Computed values

LaCr(PO₄)₂ (No. 147)
functional: r2SCAN+U shifted to the HSE06 gap
photon energy at which the direct absorption coefficient reaches 1 μm⁻¹: 5.51 eV
computed blueshift of the absorption onset from the bandgap: 0.12 eV
photon energy at which the direct absorption coefficient reaches 10 μm⁻¹: 6.49 eV
direct absorption coefficient at 589 nm: 0.00 per μm
maximum theoretical PV efficiency for a 0.5-micrometer-thick absorber (direct absorption only): 0.0 %

V₆AuSb (No. 200)
functional: r2SCAN
modulus of elasticity in shear: 79.4 GPa
Young's modulus (Y): 199 GPa
lateral contraction ratio ν: 0.25
density: 8.56 g/cm³
bulk modulus: 134 GPa
universal elastic anisotropy (A_U): 0.26

C17H20F2N4O3S (P1)
functional: r2SCAN+rVV10
average QTAIM atomic volume of C: 8.8 Å³
average QTAIM atomic volume of H: 6.0 Å³
average QTAIM atomic volume of O: 16.9 Å³
average QTAIM atomic volume of N: 13.7 Å³
average QTAIM atomic volume of S: 5.7 Å³
average QTAIM atomic volume of F: 14.8 Å³

Ba₃Fe₂ScO₉ (No. 164)
functional: r2SCAN+U
free-carrier plasma frequency: 2.05 eV
RMS Fermi velocity: 2.92 ×10⁵ m/s
product of electrical resistivity ρ and carrier mean free path λ: 39.3 ×10⁻¹⁶ Ω m²
minimum plasma frequency: 2.04 eV
highest plasma frequency ω_p in any direction: 2.06 eV
figure of merit ρλ along the optimal transport axis: 39.3 ×10⁻¹⁶ Ω m²

Ba₂CaSe₃ (No. 164)
functional: r2SCAN+rVV10
m_h* (ab plane): 0.92 m0
c-axis hole effective mass: 0.69 m0

(H₃O)Cl·H₂O (No. 14)
functional: r2SCAN+rVV10
volume: 9.5 Å^3/atom
experiment: volume 9.90 Å³/atom (diffraction)

La₃Zr₂TaN₆ (No. 12)
functional: r2SCAN
volume: 14.2 Å^3/atom

Mg3Pt2Au (P4/mmm)
functional: r2SCAN
computed bandgap: 0.00 eV

PbN₂I₂ (No. 12)
functional: r2SCAN+rVV10
electric field gradient (EFG) V_zz at iodine nuclei: 1.63 ×10²¹ V/m²
electric field gradient asymmetry η at the iodine nucleus: 0.24
magnitude of C_Q(I): 27.1 MHz
highest I NQR frequency: 8.05 MHz

Cs₂Tb₆N₂Te₇ (No. 12)
functional: r2SCAN+rVV10 shifted to the HSE06 gap
n_∞: 2.59
high-frequency dielectric constant: 6.69
n(589 nm): 2.83
birefringence in the long-wavelength limit: 0.157
refractive-index anisotropy at 589 nm: 0.192
photon energy at which the direct absorption coefficient reaches 1 μm⁻¹: 1.77 eV

LaIr (No. 194)
functional: r2SCAN
electric field gradient (EFG) V_zz at lanthanum nuclei: 8.90 ×10²¹ V/m²
electric field gradient asymmetry η at the lanthanum nucleus: 0.00
magnitude of C_Q(La): 44.3 MHz
highest La NQR frequency: 9.50 MHz

BiPt₂Se₃ (No. 164)
functional: r2SCAN+rVV10
400–700 nm absorption cross section per volume of a sphere in water in the small-particle limit: 19 μm²/μm³
700–1350 nm absorption cross section per volume of a sphere in water in the small-particle limit: 6.7 μm²/μm³

LaYbZn₂ (No. 225)
functional: r2SCAN
formation enthalpy: -0.36 eV/atom

La₂Y₂Ag (No. 139)
functional: r2SCAN
magnetization M: 0.25 Bohr magnetons per atom

Cs₂ThSe₃ (No. 12)
functional: HSE06
computed lowest direct bandgap: 3.48 eV
bandgap calculated with spin–orbit coupling (SOC): 3.23 eV
computed lowest direct energy gap with spin–orbit effects: 3.42 eV

Zr2Au2InAl (Pm)
functional: r2SCAN
formation enthalpy: -0.64 eV/atom

Sr3Ag2In9 (Immm)
functional: r2SCAN
remark: metallic, and in good metals electrons carry most of the heat
bulk/shear modulus ratio: 1.70
longitudinal sound velocity v_L: 3.49 km/s
transverse elastic wave velocity v_t: 2.00 km/s
average speed of sound: 2.23 km/s
T_D: 222 K
theoretical minimum κ_L: 0.47 W m⁻¹ K⁻¹

Zr₃Ga₂ (No. 127)
functional: r2SCAN
bare Drude plasma energy: 2.30 eV
minimum unscreened ħω_p over polarizations: 2.08 eV
energy of the lowest plasmon mode: 16.07 eV
solar absorptance α_s (opaque): 46 %
fraction of daylight transmitted by a 10-nm-thick film: 36 %
hyperbolic bandwidth: 0.00 eV

TiW₃B₄ (No. 25)
functional: r2SCAN
D(E_F) with spin-orbit interaction: 0.34 per eV per atom
cohesive energy with SOC: 7.11 eV/atom

hafnium(IV) nitride (No. 12)
functional: r2SCAN
electron DOS effective mass: 1.1 m0
effective density of states in the conduction band at 300 K: 3.1e+19 cm⁻³
E_CB2 − E_CB1: 1.76 eV
hole effective mass: 0.78 m0
hole density-of-states effective mass: 1.7 m0
N_v at 300 K: 5.6e+19 cm⁻³

HoMn2O5 (Pbam)
functional: r2SCAN+U
remark: 4f levels left out
computed lowest direct bandgap: 1.78 eV

Ca₃Cu (No. 62)
functional: r2SCAN
partial DOS of Ca 3d states at E_F per eV and Ca atom: 0.66
partial DOS of Cu 3d states at E_F per eV and Cu atom: 0.046

Cs2CdNp3S8 (Cm)
functional: r2SCAN+rVV10
electron effective mass m_e* along the b direction: 41 m0

La₂MgGeN (No. 123)
functional: r2SCAN
elastic tensor component C11: 162 GPa
elastic tensor component C12: 38.7 GPa
elastic tensor component C13: 47.7 GPa
elastic tensor component C33: 122 GPa
elastic tensor component C44: 59.6 GPa
elastic tensor component C66: 31.1 GPa